DFT results

compound	space group	system	functional	remark	result	experiment
trigonal ScGa$_4$AlN$_6$	P3m1	-	PET-OMAD-S (machine-learned potential)	without LO-TO splitting	highest optical phonon frequency at Γ 770 cm⁻¹	-
trigonal InGaN$_2$	P3m1	-3% uniaxial strain along [0001]	PBEsol	without LO-TO splitting	highest optical phonon frequency at Γ 661 cm⁻¹	-
rhombohedral SrPbS$_2$	R-3m	-	r2SCAN	without LO-TO splitting	highest optical phonon frequency at Γ 246 cm⁻¹	-
hexagonal Mo$_3$GaC$_2$	P6$_3$/mmc	-	HSE06	-	mean atomic volume 12 Å3/atom	-
tetragonal LiCu$_2$Ni	P4/mmm	-	PBEsol+SOC	-	mean density of states in a window of roughly ±0.4 eV centred on E$_F$ 0.529 states/eV per atom	-
Nb5In	P4/mmm	+3.6% biaxial strain in the (001) plane, other dimensions held	HSE06	-	mean density of states in a window of roughly ±0.2 eV centred on E$_F$ 0.679 states/eV per atom; energy difference ΔE with respect to the unstrained lattice 54.81 meV atom⁻¹; average of the two in-plane principal stresses (tension taken as positive) 12.05 GPa	-
monoclinic Ag$_2$ZnSnS$_3$Te	Cm	-	MACE-MPA-0+D3(BJ) (machine-learned potential)	-	mean atomic volume 24 Å3/atom	-
tetragonal NiPtAl$_2$	P4/mmm	-0.8% uniaxial strain along [001]	GAM	-	min. optical phonon freq. at Γ (imag. as negative) 116.7 cm⁻¹	-
tetragonal CoPd$_3$Ni$_4$	P4/mmm	-	EAM (force field)	-	min. optical phonon freq. at Γ (imag. as negative) 63.17 cm⁻¹	-
tetragonal SrRu$_2$As$_2$	I4/mmm	-	r2SCAN	-	mean atomic volume 20 Å3/atom	-
hexagonal LaIrAu	P-6m2	-	PET-OMat-S (machine-learned potential)	without LO-TO splitting	highest optical phonon frequency at Γ 166 cm⁻¹	-
tetragonal Sc$_4$Au$_6$LiCu	I4mm	-	r2SCAN	-	min. optical phonon freq. at Γ (imag. as negative) 38.89 cm⁻¹	-
Tl2CdSnTe4	I-42m	-	PBEsol	without LO-TO splitting	highest optical phonon frequency at Γ 177 cm⁻¹	-
rhombohedral CaTaN$_2$	R-3m	-	LDA	doubtful: it includes the strain energy of another functional's geometry	heat of formation -1.9 eV/atom	formation enthalpy = -643.7 kJ/mol (powder, high-temperature oxide melt drop solution calorimetry)
VNi5	Cmmm	-	r2SCAN	-	mean atomic volume 11 Å3/atom	-
BeO	P42/mnm	-	mTASK	-	calculated smallest valence-to-conduction band gap at the same k-point 9.961 eV	BeO (P63mc): band gap = 10.5 eV (300 K, average over anisotropy)
Na2HfCl2Br4	C2/m	on the lattice of In2HfCl2Br4	DD-r2SCANH	-	calculated smallest valence-to-conduction band gap at the same k-point 6.072 eV	-
monoclinic ScSn$_3$C$_3$N	Pm	-	r2SCAN	-	direction-averaged hole mass m$_h$ (harmonic mean) 0.331 mₑ	-
cubic BAs	-	+3% uniaxial strain along [001]	PBEsol+D3	-	min. optical phonon freq. at Γ (imag. as negative) 683.4 cm⁻¹	-
orthorhombic Ni$_2$Sn	Pmmn	-	PBEsol	-	min. optical phonon freq. at Γ (imag. as negative) 43.08 cm⁻¹	-
tetragonal HfPtZnCu	I-4m2	-	r2SCAN	-	mean density of states in a window of roughly ±0.2 eV centred on E$_F$ 0.430 states/eV per atom; Fermi velocity averaged over the Fermi surface 4.912 10⁵ m/s; directionally averaged bare plasma frequency 4.385 eV; free-carrier plasma energy in the ab plane 5.013 eV; Drude ħω_p (c-axis component) 2.722 eV; (ρλ)_avg over directions 13.83 10⁻¹⁶ Ω m²	-
tetragonal NbPt	P4/mmm	-	HISS	-	calculated band gap 0.0 eV	NbPt (phase not stated): band gap = 0 eV (a metal, no gap)
orthorhombic TiMn$_3$Au$_8$	Immm	-	r2SCAN	-	heat of formation -0.4 eV/atom	-
rhombohedral Sr$_2$Co$_3$Ge	R-3m	-	HSE06	doubtful: the cell isn't fully relaxed	single-crystal elastic constant C44 -173.5 GPa; maximum spin magnetic moment on a single atom 1.996 μB	-